First-principles data

SnGeSSe (space group #6) | LDA | computed direct band gap: 0.814 eV
KRbAu₂O₄ (space group #38) | LDA (remark: doubtful: it relaxed to a cell whose proportions differ from the given one's by over 8%) | computed direct band gap: 1.698 eV
Sr₂TlAsI₂ (space group #187), (0001) in-plane biaxial strain of +2.25% | HSE06 | computed direct band gap: 1.219 eV
AgPb₄O₄Cl, sheet, biaxial in-plane strain ε = -0.5% | HSE06 | computed direct band gap: 3.861 eV
WMoS₂Se₂ (space group #156), under 0.5 GPa | WC | computed direct band gap: 1.194 eV; vs expt.: WMoS2Se2 (alloy, P63/mmc): optical gap = 1.74 eV (nanostructure, UV-Vis absorbance)
TaNbV2O10 (space group P4), +3.38% shear strain between [100] and [001] | PBE | computed direct band gap: 1.770 eV
Cs3RbClI3 (space group R-3m), +2% biaxial strain in the (10-10) plane | HSE06@PBE | computed direct band gap: 4.640 eV
ordered Ge₀.₃₇₅Si₀.₆₂₅ (space group #156), (0001) in-plane biaxial strain of -1% | GLLB-SC | computed direct band gap: 1.144 eV